h-BN: theory against experiment

Static dielectric constant: calculated: r²SCAN and r²SCAN+rVV10 5.23; r²SCAN+D4 5.2; r²SCAN+rVV10 5.3 | experiment: 4.1 (hexagonal, ceramic); 4.4 (hexagonal, polycrystal, 293 K, BN ceramic, at 10 kHz)
Electronic dielectric constant: calculated: HSE06 3.77; r²SCAN and r²SCAN+rVV10 3.88; r²SCAN+rVV10 shifted to the HSE06 gap 3.73; r²SCAN+rVV10 and r²SCAN 3.88; r2SCAN 3.88 | experiment: 4.95 (hexagonal, in the basal plane); 2.86 (hexagonal (hBN), along c, optical measurements); 4.87 (hexagonal, in the basal plane, Lorentz oscillator parameters from literature infrared data); 2.95 (hexagonal layered, along c, FTIR reflectance with transfer-matrix fit)
Volume: calculated: optB86b-vdW 8.9 Å³/atom; rev-vdW-DF2 8.945 Å³/atom; vdW-DF-C09 8.573 Å³/atom; vdW-DF3-opt1 8.836 Å³/atom; vdW-DF3-opt2 8.864 Å³/atom; PBE+rVV10L 9.39 Å³/atom; LDA 8.702 Å³/atom; r²SCAN+D4 8.92 Å³/atom; r²SCAN+rVV10 8.834 Å³/atom; HSE06+D3 8.83 Å³/atom; vdW-DF-cx 8.649 Å³/atom; GFN1-xTB (tight binding) 9.19 Å³/atom; vdW-DF2 9.53 Å³/atom; PBE+D2 8.465 Å³/atom | experiment: 9.04 Å³/atom (diffraction)